First-principles data

Sr<sub>2</sub>IrTaO<sub>6</sub> (001) (P2<sub>1</sub>/c) was studied in r²SCAN (remark: may be polar), where its surface energy per unit area equals 1.47 J m⁻².

Within r²SCAN, Y<sub>4</sub>HfN<sub>5</sub> (R-3m) is found to have a compression modulus of 190 GPa.

Within r²SCAN, Ru<sub>3</sub>Al<sub>2</sub>Si (131) (Cmmm) is found to have a surface energy per unit area of 2.37 J m⁻².

GdSiO<sub>3</sub> (P2<sub>1</sub>/c) was studied in r²SCAN, where its magnetic moment per atom equals 0.00 μB/atom.

MgHf<sub>3</sub>N<sub>4</sub> (100) (I4/mmm) was studied in r²SCAN, where its work function Φ equals 1.91 eV.

Li<sub>2</sub>AgI<sub>3</sub> (Cmc2<sub>1</sub>) was studied in r2SCAN+rVV10, where its modulus of rigidity equals 5 GPa and its Young's modulus E equals 13 GPa.

Within r²SCAN, TiTaN2 (R-3m) is found to have a volume per atom of 10.1 A^3/atom.

Within SCAN, SO<sub>3</sub> (P2<sub>1</sub>2<sub>1</sub>2<sub>1</sub>) is found to have a volume per atom of 13.7 A^3/atom. In experiments on SO3 (Pna21), the volume is 14.49 Å³/atom (diffraction).

Na<sub>9</sub>Ir<sub>8</sub>O<sub>24</sub> (P-1) was studied in r²SCAN (remark: the magnetic order is undecided), where its highest magnetic moment on any atom equals 0.53 μB, its μ<sub>0M</sub> equals 0.12 T and its absolute spin polarisation at the Fermi level equals 57 %.

Within HSE, K<sub>2</sub>Sn<sub>2</sub>O<sub>3</sub> (Pnma) is found to have a calculated direct gap E<sub>g</sub>^dir of 3.42 eV and a calculated band gap including spin-orbit coupling of 3.42 eV.

TlCaReO<sub>5</sub> (Cmcm) was studied in HSE, where its calculated band-gap energy equals 2.80 eV.

Within r²SCAN, MgSc<sub>6</sub>Hf(AsO<sub>4</sub>)<sub>8</sub> (I-42m) is found to have a volume per atom of 11.5 A^3/atom.